{"formula": "Hf3ScTi4P4", "sg": "I4mm", "xc": "DFT (PBEsol)", "remark": "without LO-TO splitting", "ω_max(Γ) [1/cm]": 397}
{"formula": "TaCoSi", "sg": "F-43m", "xc": "DFT (r2SCAN)", "remark": "without LO-TO splitting", "ω_max(Γ) [1/cm]": 341}
{"formula": "Sr2CdSb2", "sg": "Cmc21", "case": "+1% uniaxial strain along [001]", "xc": "DFT (PBEsol)", "remark": "without LO-TO splitting", "ω_max(Γ) [1/cm]": 152}
{"formula": "WSe3", "sg": "Pm-3m", "xc": "GFN1-xTB (tight binding)", "remark": "without LO-TO splitting", "ω_max(Γ) [1/cm]": 265}
{"formula": "In3Al2P2Sb3", "sg": "R3m", "case": "+1.5% biaxial strain in the (0001) plane", "xc": "DFT (PBEsol)", "remark": "without LO-TO splitting", "ω_max(Γ) [1/cm]": 413}
{"formula": "SrGeF6", "sg": "Fm-3m", "case": "-2.4% biaxial strain in the (111) plane", "xc": "DFT (PBEsol)", "remark": "without LO-TO splitting", "ω_max(Γ) [1/cm]": 642}
{"formula": "LiHfRhPb", "sg": "F-43m", "xc": "PET-OMAD-S+D3(BJ) (machine-learned potential)", "remark": "without LO-TO splitting", "ω_max(Γ) [1/cm]": 380}
{"formula": "TiPt2Se6", "sg": "P-3m1", "case": "at 4 GPa", "xc": "rVV10", "remark": "without LO-TO splitting", "ω_max(Γ) [1/cm]": 280}
{"formula": "LiInS2", "sg": "P-4m2", "xc": "PET-OMat-S (machine-learned potential)", "remark": "without LO-TO splitting", "ω_max(Γ) [1/cm]": 350, "lab value": "LiInS2 (Pna21): highest zone-centre phonon = 400 cm⁻¹ (at room temperature, by infrared reflectivity, on a single crystal)"}
{"formula": "KAg2InCl6", "sg": "R-3", "xc": "PET-OMAD-S+D3(BJ) (machine-learned potential)", "remark": "without LO-TO splitting", "ω_max(Γ) [1/cm]": 269}
{"formula": "BaS2", "sg": "Immm", "case": "+1.2% biaxial strain in the (010) plane", "xc": "DFT (r2SCAN)", "remark": "without LO-TO splitting", "ω_max(Γ) [1/cm]": 488, "lab value": "BaS2 (C2/c): highest zone-centre phonon = 474 cm⁻¹ (nanostructure, Raman)"}
{"formula": "TaCu", "sg": "P-6m2", "xc": "HSE12s+SOC", "remark": "without LO-TO splitting", "ω_max(Γ) [1/cm]": 202}
{"formula": "Sc2FeRuIn2", "sg": "Amm2", "xc": "hybrid DFT (HSE06)", "remark": "without LO-TO splitting", "ω_max(Γ) [1/cm]": 292}
{"formula": "Na2PbGeSe4", "sg": "Cm", "case": "+0.75% biaxial strain in the (010) plane", "xc": "hybrid DFT (HSE06)", "remark": "without LO-TO splitting", "ω_max(Γ) [1/cm]": 278}
{"formula": "In5Al2P4As3", "sg": "R3m", "xc": "HISS", "remark": "without LO-TO splitting", "ω_max(Γ) [1/cm]": 453}
{"formula": "Lu3YO6", "sg": "P3m1", "xc": "DFT (PBEsol)", "remark": "without LO-TO splitting", "ω_max(Γ) [1/cm]": 546}
{"formula": "PdAl2", "sg": "Fm-3m", "case": "+1.2% biaxial strain in the (001) plane", "xc": "optPBE-vdW", "remark": "without LO-TO splitting", "ω_max(Γ) [1/cm]": 275}
{"formula": "Cr2Mn", "sg": "Cmcm", "case": "+1.6% biaxial strain in the (010) plane", "xc": "MEAM (force field)", "remark": "without LO-TO splitting", "ω_max(Γ) [1/cm]": 250}
{"formula": "Ta2O5", "sg": "Pmmn", "case": "-3% uniaxial strain along [010]", "xc": "DFT (PBEsol)", "remark": "without LO-TO splitting", "ω_max(Γ) [1/cm]": 1038}
{"formula": "WMo3SSe7", "sg": "P3m1", "xc": "GFN1-xTB (tight binding)", "remark": "doubtful: it relaxed to a cell whose proportions differ from the given one's by over 8%; without LO-TO splitting", "ω_max(Γ) [1/cm]": 362}
{"formula": "Ga4Cd", "sg": "C2/m", "xc": "DFT (r2SCAN)", "remark": "doubtful: it relaxed to a cell whose proportions differ from the given one's by over 8%; without LO-TO splitting", "ω_max(Γ) [1/cm]": 230}
{"formula": "Cs2TlInBr4", "sg": "P2/m", "xc": "hybrid DFT (HSE06)", "remark": "without LO-TO splitting", "ω_max(Γ) [1/cm]": 86}
{"formula": "CuGa7", "sg": "Fm-3m", "case": "on the lattice of AgGa7", "xc": "DFT (r2SCAN)", "remark": "without LO-TO splitting", "ω_max(Γ) [1/cm]": 153}
{"formula": "Hf2SnS2Se4", "sg": "P3m1", "xc": "r²SCAN+D3(BJ)", "remark": "without LO-TO splitting", "ω_max(Γ) [1/cm]": 331}